{"formula": "In2Sb2Se3Te3", "sg": "Cm", "case": "sheet, 1 layer", "xc": "HSE06@PBE", "calculated Eg [eV]": 0.93}
{"formula": "MgO", "case": "(001) facet, 8.4 Å film", "measured": "bulk MgO (rocksalt, Fm-3m): band gap = 7.5 eV (direct)", "xc": "GLLB-SC", "calculated Eg [eV]": 7.86}
{"formula": "GaAlO3", "sg": "R3c", "measured": "GaAlO3 (alloy, R-3c): band gap = 6.45 eV (film, XPS energy-loss onset)", "xc": "HSE06@PBE", "calculated Eg [eV]": 5.69}
{"formula": "Pb4HfZr3S12", "sg": "Pm", "xc": "HSE03", "calculated Eg [eV]": 1.46}
{"formula": "Ga₄LiY", "sg": "P6̄m2, hexagonal", "case": "(112̄0) facet, 6.5 Å film", "xc": "PBE", "calculated Eg [eV]": 0.00}
{"formula": "Sn4SSe2Te", "sg": "Pm", "case": "sheet, 1 layer", "xc": "HSE06@PBE", "calculated Eg [eV]": 1.17}
{"formula": "MnP-type CoP", "xc": "r2SCAN", "calculated Eg [eV]": 0.00}
{"formula": "ordered ScTa₀.₅Nb₀.₅O₄", "sg": "P2, monoclinic", "xc": "PBE", "calculated Eg [eV]": 3.72}
{"formula": "Au₂O₄Sr", "sg": "I4₁/a, tetragonal", "xc": "revPBE", "calculated Eg [eV]": 1.36}
{"formula": "α-Al₂O₃", "case": "(0001) facet, 4.4 Å film", "measured": "bulk Al2O3 (R-3c): band gap = 9.0 eV", "xc": "PBEsol", "calculated Eg [eV]": 3.39}
{"formula": "Zn3SSe2", "sg": "P3m1", "case": "(11-20) surface, 6.0 Å film", "xc": "HSE06@PBE", "calculated Eg [eV]": 3.05}
{"formula": "K₃P", "sg": "P6₃/mmc, hexagonal", "case": "(0001) facet, 15.2 Å film", "xc": "HSE06", "calculated Eg [eV]": 0.73}